Computed values

LaAu2ZnGe (P4/nmm, no. 129) was studied in MACE-MPA-0 (machine-learned potential) (remark: without LO-TO splitting), where its highest optical phonon frequency at Γ equals 199 cm⁻¹.
Within MACE-MPA-0 (machine-learned potential), YLuIn2Al4 (P4/mmm, no. 123) is found to have a lowest optical phonon frequency at Γ (imaginary shown as negative) of 77.67 cm⁻¹.
Ti2Ta3V3 (Immm, no. 71) (P = 5 GPa) was studied in N12, where its calculated E_gap equals 0.00 eV.
Within HSE06+D3, xenon (P63/mmc, no. 194) (-1.2% isotropic strain within the (0001) plane) is found to have a lattice parameter along the a axis of 4.621 Å, a cell parameter along the c axis of 7.672 Å, a mass density of 3.073 g cm⁻³, a mean NN distance of 4.621 Å, a shortest Xe nearest-neighbour distance of 4.621 Å and a maximum distance from Xe to its first-shell neighbors of 4.672 Å. Experiment gives Xe (P63/mmc) a = 4.34 Å (film, 26 K). Experiment gives unstrained Xe (fcc, Fm-3m) a density of 3.77 g/cm³.
Within SevenNet-0 (machine-learned potential), NdRh6Ge4 (P-6m2) is found to have a V/N of 16.1 Å³ per atom.
Within HSE06+BSE, a sheet of WMoO6 (-0.8% biaxial strain in its plane) is found to have a binding energy of the lowest zero-momentum exciton of 1.077 eV and an E_opt (first bright exciton) of 2.537 eV.
Within SCAN+rVV10, IrTl2SbO8 (Cmmm) is found to have a heat of formation of -1.01 eV/atom.
Within r²SCAN+D3(BJ), fcc silver (+1.5% isotropic strain within the (110) plane) is found to have a calculated E_gap of 0.00 eV. In the lab, unstrained Ag (Fm-3m) shows a band gap of 0 eV (a metal, no gap).
Within PBEsol, MnPd11 (Immm) (spins alternating (001) planes) is found to have an electronic DOS in a window of about ±0.4 eV centered on the Fermi energy of 1.431 states/eV per atom and a maximum spin magnetic moment on a single atom of 3.860 μB.
HgInTeI (P3m1) (+1.6% biaxial strain in the (0001) plane) was studied in LDA, where its calculated E_gap equals 0.46 eV.
SrLa2NbO6 (R-3, no. 148) was studied in r²SCAN, where its V/N equals 15.4 Å³ per atom.
ZrTi2VC4 (C2/m, no. 12) (-1.2% isotropic strain within the (001) plane) was studied in LDA, where its total energy per atom referenced to zero strain equals 5.691 meV atom⁻¹ and its avg. in-plane stress (+ = tension) equals -7.643 GPa.